compound  symmetry  case  method  computed smallest valence-to-conduction band gap at the same k-point [eV]  observed
2H-SiC  P63mc  -0.75% uniaxial strain along [11-20]  GW (G0W0@PBEsol)  5.011  unstrained SiC (cubic, F-43m): smallest direct gap 6.0 eV (300 K)
PbSc2B2O7  R32, #155  +2% uniaxial strain along [0001]  HSE06 hybrid DFT  5.667  -
In2GaAlS6  P-6m2, #187  at 1.5 GPa  DFT (PBEsol)  0.259  -
cubic CsPbBr3  Pm-3m  -1.5% biaxial strain in the (111) plane  HSE06@PBE  1.865  -
HfS2  -  2D form  DFT (PBE)  2.107  -
argutite (GeO2)  -  started as Pnnm  DFT (PBE)  1.648  band gap 4.68 eV (rutile, 10 K, optical absorption)
Li6NbAsO8  P2  -  HSE06@PBE  5.397  -
LaBiSc2O6  P4/mmm, #123  -  DFT (PBE)  1.855  -
tetragonal PbTiO3  P4mm  -1% biaxial strain in the (001) plane  DFT (PBEsol)  2.731  -
ZrSiC2  P3m1  -  HSE06 hybrid DFT  1.508  -
Zn2SeTe  P3m1  -  PBE0  2.068  ZnSe0.5Te0.5 (alloy, F-43m): band gap 2.3 eV
orthorhombic InS  Pnnm, #58  -  r²SCAN0  3.301  smallest direct gap 2.58 eV (orthorhombic, single crystal, 10 K, optical absorption)
In6TeS5  -  2D form, +1.5% uniaxial strain along a shortest lattice vector, other dimensions held  HSE06@PBE  2.650  -
InGa3P3As  Cm, #8  -3% biaxial strain in the (001) plane  HSE06@PBE  1.673  -
trigonal Mg3As2  -  -2% biaxial strain in the (10-10) plane  GW (G0W0@PBE)  1.642  unstrained Mg3As2 (cubic, Ia-3): band gap 2.6 eV
SnGeO2  Cmc21, #36  -  PBEsol0  3.639  -
Bi2S3  -  sheet  DFT-LDA  1.384  -
Si2GeO6  C2, #5  +2.4% biaxial strain in the (001) plane  GW (G0W0@PBE)  8.144  -
Sn3Si5  P-43m, #215  +2.4% uniaxial strain along [111], other dimensions held  B3LYP  1.686  -
GeSi5N8  Pm, #6  +3.38% shear strain between [001] and [010]  DFT (PBE)  4.074  -
t-ZrO2  -  at 7.5 GPa  GW (G0W0@PBE)  5.719  ZrO2 (tetragonal, P42/nmc): smallest direct gap 5.87 eV (film, nanostructure, 5 nm layers in Al2O3 nanolaminate, Al2O3 absorption subtracted, optical transmission and reflection)
Be4I5Br3  P1, #1  at 0.5 GPa  r²SCAN+D3(BJ)  4.762  -
GeSnSeTe  P-6m2, #187  -  HSEsol  1.187  -
AlB3N4  Pm, #6  +5.4% shear strain between [100] and [010]  PBE0@PBE  5.711  -
Ag6SiMoO8  R3, #146  +2.25% biaxial strain in the (10-10) plane, other dimensions held  DFT (PBE)  0.861  -
YAl3O6  R3, #146  -2.4% uniaxial strain along [0001]  HSE06@PBE  6.893  -
Cd3F2Br4  I4/mmm, #139  at 4.5 GPa  GLLB-SC  3.547  -
GeSiO4  P21/c, #14  +2.25% uniaxial strain along [001]  PBE+D2  3.092  -
InGaS2  P-6m2, #187  -  HSE06@PBE  1.911  -
Ba2ZrTiO6  Fm-3m, #225  +1.5% biaxial strain in the (001) plane, other dimensions held  GW (G0W0@PBE)  3.651  -
HfSSe  C2/m, #12  +3.6% shear strain between [010] and [100]  optB86b-vdW  0.350  -
cubic SrTiO3  -  at 12 GPa  GW (G0W0@PBE)  3.735  SrTiO3 (perovskite, Pm-3m) at ambient pressure: smallest direct gap 3.75 eV (ellipsometry)